B2 CsCl, (110) face, film thickness 17.2 Å / PBE+D3(BJ) (remark: doubtful: it includes the strain energy of another functional's geometry) / surface energy 0.25 J/m2
ordered Mg0.75Zn0.25O in Cmmm, Ag(Zn), 1 out of 4 / DFT (PBEsol) / lattice constant a 5.984 Å / lattice constant b 8.590 Å / lattice constant c 3.000 Å / mean distance from the doped site to its 6 nearest neighbours 2.244 Å / change in volume per atom 2.172 %
Al3GaO6 in R3, neutral Al vacancy (site 3 of 3), 40-atom cell / DFT (PBEsol) / net spin moment of the cell 2.999 μB / largest spin moment on one atom 0.336 μB
ordered Sn0.5Ge0.5Se0.5Te0.5 in R3m, (11-20) face, film thickness 6.4 Å / HSE06@PBE / computed band gap 0.94 eV
TiVSi4 in Amm2, (010) surface, 3.4 Å film / DFT-LDA / density of states within about 0.2 eV of the Fermi level 1.163 states/eV per atom
hexagonal diamond Si in P63/mmc, (10-10) surface, 6.7 Å film, hydrogen-capped / DFT (PBE) / ionization potential 4.72 eV
C49-TiSi2, (001) face, film thickness 7.1 Å / DFT (PBE) / work function 4.25 eV [measured: TiSi2 (Fddd): work function = 3.95 eV]
HfSnSe2S2 in Cm / PBE+D3(BJ) (remark: doubtful) / electron effective mass 0.45 m_e
CuPt-ordered InP0.5As0.5 / SevenNet-l3i5 (machine-learned potential) / volume 28.0 Å³/atom
GeSi3C4 in R3m / HSE06@PBE / computed band gap 2.13 eV
Ag2HgSiTe4 in I-42m, (100) face, film thickness 15.7 Å / HSEsol / ionization potential 5.89 eV
wurtzite AlN in P63mc, Cd substituting for Al, 1 in 18 / r2SCAN meta-GGA / net spin moment of the cell 0.999 μB / largest spin moment on one atom 0.157 μB
Hf2Zr3N5 in Immm, (010) surface, 4.5 Å film / DFT (PBEsol) / surface energy 1.68 J/m2
InAl5As6 in P-3m1, neutral F(i), 36-atom cell, μ_i = μ_i(pure element) / RPBE (remark: doubtful: it includes the strain energy of another functional's geometry) / formation energy -2.15 eV
HfSSe, sheet / DFT (PBE) (remark: doubtful) / electron affinity 5.10 eV
TiO2-II in Pbcn, (001) surface, 9.8 Å film / r2SCAN meta-GGA / ionization potential 7.28 eV [measured: TiO2 (P42/mnm): ionisation energy = 7.36 eV (single crystal, (001) face, photoelectron spectroscopy)]
TeO2 in P43212, (001) surface, 9.3 Å film / DFT (PBEsol) / mean distance to the nearest neighbour 1.881 Å / distance between the film's outermost nuclei 7.381 Å / shortest distance between two atoms 1.841 Å
Si3C in P3m1, P substituting for C, 1 in 9 / GFN1-xTB (tight binding) / density of states within about 0.4 eV of the Fermi level 0.207 states/eV per atom
Fe2Ni3 in C2/m, (100) face, film thickness 10.6 Å / DFT-LDA / density of states within about 0.2 eV of the Fermi level 1.131 states/eV per atom / spin polarisation near the Fermi level -47.49 % / largest spin moment on one atom 2.756 μB
CsRbTl2Cl6 in F-43m / r2SCAN meta-GGA / electron effective mass 0.31 m_e
CaHfO2F2 in R3m, (11-20) surface, 7.3 Å film / SevenNet-l3i5 (machine-learned potential) / surface energy 0.45 J/m2
Sn3SbAs2 in Immm / PET-OMAD-S (machine-learned potential) / formation energy -0.06 eV/atom
InTeI in P21/c, atomically thin sheet, 2-layer-thick film / PBE+D3(BJ) / computed smallest direct gap 1.842 eV
Ag5PS4Cl2 in Amm2, Br(S) (4-fold site), 1 out of 12 / DFT (PBEsol) (remark: doubtful) / net spin moment of the cell 1 μB